Calculated properties

## NbV₅Mo₂ (space group I4/mmm), neutral Nb-on-vanadium antisite defect (next to 8 V), simulation box of 32 atoms
r2SCAN+SOC results
electronic DOS in a window of about ±0.4 eV centered on the Fermi energy: 1.258 states/eV per atom

## CuBiO3 (space group Pnma), (100) surface, 9.9 Å film
DFT-PBEsol results
average nearest-neighbour interatomic distance: 1.933 angstrom
film thickness (nucleus to nucleus): 8.014 angstrom
minimum nearest-neighbour distance: 1.823 angstrom

## AuCu3Sn4 (space group P-3m1), (10-10) surface, 3.6 Å film
DFT (r2SCAN) results
average nearest-neighbour interatomic distance: 2.586 angstrom
film thickness (nucleus to nucleus): 2.099 angstrom
minimum nearest-neighbour distance: 2.538 angstrom

## RuNi₃InSi₇ (space group Amm2), intermediate pair configuration
optPBE-vdW results
electronic DOS in a window of about ±0.4 eV centered on the Fermi energy: 0.288 states/eV per atom

## CsAuCdSe₂ (space group C2/m), neutral Cd-on-Au antisite defect, 30-atom supercell, referenced to the pure elements
DFT (r2SCAN) results
defect formation energy: 0.9 eV

## MgCd₇Ga (space group Fmm2)
DFT-PBEsol results
ρ_calc: 7.918 g/cc
average nearest-neighbour interatomic distance: 3.043 angstrom
a: 4.347 angstrom
length of lattice vector b: 13.04 angstrom
c: 13.03 angstrom
average distance from Cd to its 12 nearest neighbors: 3.076 angstrom

## Rh3Pt7, (100) film, about 14 Å thick ({110} on the underlying cubic axes)
DFT (r2SCAN) results
E_vac − EF: 4.9 eV

## PdAl (space group P2₁3)
TM results
remark: doubtful
electronic DOS in a window of about ±0.4 eV centered on the Fermi energy: 0.231 states/eV per atom

## LuHOSe (space group P21/m)
DFT-PBEsol results
cell volume per atom: 15 Å^3/atom

## V₄SbSe₈ (space group F-43m), (001) surface, 15.3 Å thick film
DFT (r2SCAN) results
average nearest-neighbour interatomic distance: 2.499 angstrom
film thickness (nucleus to nucleus): 13.82 angstrom
minimum nearest-neighbour distance: 2.339 angstrom

## PtTe₅ (space group Cmmm), Au on the Pt site, 1 out of 6
DFT (r2SCAN) results
electronic DOS in a window of about ±0.4 eV centered on the Fermi energy: 0.293 states/eV per atom

## Li5NbO5 (space group C2/c), neutral Li vacancy (site 1 of 3), 44-atom cell, from the pure elements
r2SCAN+D3(BJ)-ATM results
defect formation energy: 5.0 eV

## SrH₄N₂ (space group I4₁/amd), (001) surface, 8.2 Å thick film
PET-MAD-S 1.6 (machine-learned potential) results
surface energy γ: 0.4 J m⁻²

## Pd₅AgSi (space group P4/mmm), Pt on the Pd site (12-fold site), 1 out of 20
DFT (r2SCAN) results
substitution energy: 0.2 eV

## PtTe (space group P4₂/mmc), (101) surface, 10.2 Å thick film
DFT (r2SCAN) results
remark: doubtful: the gap is so narrow that the bands may be crossed or inverted
calculated electronic band gap: 0.0 eV
experimental value: bulk PtTe (R-3m): band gap = 0 eV (a metal, no gap)

## HgBiAs (space group R3m), (11-20) surface, 4.0 Å thick film
SG4 results
remark: doubtful: it includes the strain energy of another functional's geometry
surface energy γ: 0.4 J m⁻²

## Hf2V3Pt (space group R-3m), neutral Pt-on-V antisite, 24-atom cell
PBEsol+DMFT results
largest lasting magnetic moment of any d shell in the paramagnetic regime: 0.286 μ_B
largest unscreened (instantaneous) d-shell local moment: 1.927 μ_B

## CuC₄NH₃I (space group P-1), Ag on the Cu site, 1 out of 4
rev-vdW-DF2 results
calculated largest gap near EF: 0.898 eV
calculated energy gap between occupied and unoccupied states: 0.898 eV
experimental value: undoped CuC4NH3I (P-1): band gap = 2.28 eV (powder, diffuse reflectance)

## hexagonal BaTiO₃
optB86b-vdW results
calculated largest gap near EF: 1.847 eV
calculated energy gap between occupied and unoccupied states: 1.847 eV
experimental value: BaTiO3 (P4mm): band gap = 3.2 eV (undoped)

## Ge₄S₂SeTe (space group R3m)
PET-OMat-S (machine-learned potential) results
formation energy from the elements: -0.2 eV atom⁻¹

## Hf2Si (space group P-62m), (10-10) surface, 6.3 Å film
hybrid DFT (HSE06) results
remark: doubtful: it includes the strain energy of another functional's geometry
surface energy γ: 2.4 J m⁻²

## Ca3WN3 (space group P63/m), (0001) surface, 5.0 Å film
DFT-PBEsol results
calculated electronic band gap: 0.0 eV

## Mg₄MnPd₅ (space group P4/mmm), (110) surface, 4.3 Å thick film
r2SCAN+rVV10 results
remark: not the ground state
spin polarisation near the Fermi level: -5.04 %
maximum local spin moment: 4.375 μ_B

## CaNiSi3 (space group I4mm)
DFT-PBEsol results
electronic DOS in a window of about ±0.4 eV centered on the Fermi energy: 0.281 states/eV per atom